Computed values

1. ordered Nb0.5Ta0.5W [P4/mmm]: MS2 cell volume per atom 16.5 Å³ per atom
2. Co3PtS2Sn [R-3m], uniaxial strain ε = -1.6% along [0001]: PET-OMat-S (machine-learned potential) cell volume per atom 15.0 Å³ per atom
3. alpha-Sn [Fd-3m]: PBE+D3(BJ) cell volume per atom 35.8 Å³ per atom [lab value: volume = 34.19 Å³/atom (diffraction)]
4. SeTeZr [P-6m2], uniaxial strain ε = +1% along [11-20]: DFT (LDA) cell volume per atom 26.4 Å³ per atom
5. ScSn2 [Fd-3m]: PET-MAD-S 1.6 (machine-learned potential) cell volume per atom 25.3 Å³ per atom
6. ordered NiGe0.25Si0.75 [Pm], +2.4% isotropic strain within the (010) plane: SevenNet-l3i5 (machine-learned potential) cell volume per atom 12.6 Å³ per atom
7. O5SnW [Pm], under 12 GPa: PET-MAD-S 1.6 (machine-learned potential) cell volume per atom 12.2 Å³ per atom
8. Ge4SSe3 [Pm], -2% biaxial strain in the (001) plane: DFT (LDA) cell volume per atom 20.5 Å³ per atom
9. ordered Sn0.25Ge0.75 [P-4m2]: optB88-vdW cell volume per atom 27.3 Å³ per atom
10. LaO4Ta [Cmc2_1]: DFT (LDA) cell volume per atom 13.2 Å³ per atom [lab value: volume = 13.72 Å³/atom (diffraction)]
11. GeO6SiSn [P1]: rigid-ion Morse (force field) cell volume per atom 16.2 Å³ per atom
12. Bi2Mg2Sr [P-3m1]: SevenNet-l3i5 (machine-learned potential) cell volume per atom 32.9 Å³ per atom
13. ordered Sn0.5Ge0.25Si0.25 [P-4m2], -0.5% isotropic strain within the (001) plane: MACE-MPA-0 (machine-learned potential) cell volume per atom 27.7 Å³ per atom
14. CsI3Pb [P4/mbm], -4.5% isotropic strain within the (001) plane: DFT-PBEsol cell volume per atom 43.7 Å³ per atom [lab value: unstrained CsI3Pb (Pnma): volume = 47.46 Å³/atom (295 K, diffraction)]
15. InPPt2Y [P4/nmm]: DFT-r2SCAN cell volume per atom 19.5 Å³ per atom
16. Al2Cs2O3S [R-3m], -0.75% isotropic strain within the (0001) plane: DFT-PBE cell volume per atom 20.7 Å³ per atom
17. CaCuSe2 [P4/mmm]: DFT-PBE cell volume per atom 23.4 Å³ per atom
18. NiO [Fm-3m]: DFT-PBE (remark: not the ground state; doubtful) cell volume per atom 9.4 Å³ per atom [lab value: volume = 9.08 Å³/atom (diffraction)]
19. Nb2Si4TaW [R3m]: DFT-PBE cell volume per atom 16.8 Å³ per atom
20. Bi2ITe [R-3m], -3.6% isotropic strain within the (0001) plane: PBE+D3 cell volume per atom 37.6 Å³ per atom
21. B8Cr3V9 [P2/m]: DFT-PBE cell volume per atom 9.6 Å³ per atom
22. FeCo2Te4 [C2/m], at 10 GPa: r²SCAN+rVV10 (remark: doubtful) cell volume per atom 17.8 Å³ per atom
23. zincblende CSi, +1.5% isotropic strain within the (110) plane: EDIP (force field) cell volume per atom 10.6 Å³ per atom [lab value: unstrained CSi (F-43m): volume = 10.35 Å³/atom (diffraction)]
24. O2Ti-II: CHGNet 0.3.0 (machine-learned potential) cell volume per atom 10.6 Å³ per atom [lab value: O2Ti (P42/mnm): volume = 10.41 Å³/atom (diffraction)]